Formula  Space group  Case  Theory  Remark  Result  experimental value
EuZn2P2  P-3m1  -  r2SCANh  -  average volume per atom 19.9 A^3/atom  -
weissbergite (TlSbS2)  P-1  -  r2SCAN0  -  calculated minimum direct band gap 2.99 eV  smallest direct gap = 1.69 eV (300 K, reflectivity)
InVO4  Cmcm  -  PBEsol, Reuss's bound, as under hydrostatic pressure  -  bulk elastic modulus 76 GPa  bulk modulus = 69 GPa (CrVO4-type)
LiYF4  I41/a  -  r2SCAN  the highest polar mode's  Γ-point TO mode frequency 470 cm^-1  -
MnWO4  P2/c  -  r2SCAN+D3  D3 may have made this false; with HSE06's ε∞  frequency of the highest optical mode at Γ with LO–TO splitting 881 cm^-1  -
Sn4As3  R-3m  -  AM05  the same as without the splitting, since it is a metal in AM05  frequency of the highest optical mode at Γ with LO–TO splitting 165 cm^-1  -
SbO2  Pna21  -  PBE0  -  formation energy -1.35 eV per atom  formation enthalpy = -214 kcal/mol for Sb2O4 (orthorhombic, 298 K)
Ca5(PO4)3F  P63/m  -  vdW-DF3-opt2  -  lattice parameter a 9.356 Å; unit-cell parameter c 6.855 Å  a = 9.36, c = 6.88 Å (apatite, X-ray diffraction)
CsBi3Se5  Pnma  -  revTPSS  -  lattice parameter a 23.077 Å; unit cell dimension b 4.168 Å; unit-cell parameter c 12.433 Å  a = 22.74, b = 4.171, c = 12.472 Å (293 K, diffraction, on the paper's own axes)
LiI  Fm-3m  -  BLYP  -  formation energy -1.26 eV per atom  formation enthalpy = -270.3 kJ/mol (cubic, 298 K)
tetragonal scheelite BiVO4  -  structure relaxed with r2SCAN+D4  r2SCAN  -  ion-clamped dielectric constant 6.49  -
Na2In2GeS6  Cc  -  PBE+D3  -  lattice parameter a 12.211 Å; unit cell dimension b 7.695 Å; unit-cell parameter c 12.277 Å; unit-cell angle β 109.35 degrees  a = 12.165, b = 7.821, c = 12.236 Å (single crystal, 293 K, single-crystal X-ray diffraction, on the paper's own axes)
spinel CdCr2O4  -  -  rVV10  -  formation energy -1.91 eV per atom  -
BaSnS2  P21/c  based on the r²SCAN-rVV10 crystal structure  DD-RSH-CAM with spin-orbit coupling  -  calculated minimum direct band gap 2.81 eV  band gap = 2.4 eV (monoclinic)
CoSb3 skutterudite  -  -  AM05  -  calculated bandgap 0.27 eV  band gap = 0.03 eV (skutterudite, ultraviolet photoemission spectroscopy)
YGa2  P6/mmm  -  PBE  -  formation energy -0.67 eV per atom  formation enthalpy = -204 kJ/mol (give or take 0.024, by direct synthesis calorimetry)
chalcopyrite AgGaS2  I-42d  -  r2SCAN+D3  of the electrons alone, at long wavelengths  refractive index (RI) 2.50; refractive index anisotropy (Δn) 0.0669  refractive index = 2.4 (chalcopyrite, mid-infrared), size of the birefringence = 0.054 (ne < no)
W18O49  P2/m  -  optB88-vdW  -  lattice parameter a 14.134 Å; unit cell dimension b 3.811 Å; unit-cell parameter c 17.830 Å; unit-cell angle β 110.57 degrees  a = 18.334, b = 3.786, c = 14.044 Å (diffraction structure determination, on the paper's own axes)
alpha-Na3AlF6  -  -  revTPSS  -  formation energy -3.10 eV per atom  formation enthalpy = -3297 kJ/mol (cryolite, monoclinic, 298 K)
Sn2P2S6  Pc  -  revPBE+D3  -  calculated minimum direct band gap 1.68 eV  -
δ3-MoN  -  -  optB88-vdW  -  lattice parameter a 5.757 Å; unit-cell parameter c 5.669 Å  a = 5.725, c = 5.608 Å (hexagonal, N superlattice)
topaz-OH (Al2SiO4(OH)2)  Pnma  -  SCAN  -  average volume per atom 8.1 A^3/atom  -
zinc-blende CuCl  F-43m  -  revPBE  -  effective isotropic shear modulus μ 11.2 GPa; E (polycrystalline average) 30.9 GPa; orientation-averaged Poisson's ratio 0.372; C11 48.7 GPa; C12 36.1 GPa; C13 36.1 GPa  shear modulus = 8.9 GPa, Young's modulus = 24.8 GPa, Poisson's ratio = 0.396 (zincblende, Hill average from single-crystal stiffnesses, ultrasonic pulse), C11 = 45.4 GPa (cubic, single crystal, 298 K), C12 = 36.3 GPa (cubic, single crystal, 298 K)
hcp Cd  P63/mmc  -  B3LYP  -  T_D 154 K  Debye temperature = 175 K (295 K)